Computed values

We ran PET-OMAD-S+D3(BJ) (machine-learned potential) on SiP (R-3m) and found that its V/N is 19 Å^3/atom. In experiments on SiP (Cmc21), the volume is 20.64 Å³/atom (293 K, diffraction).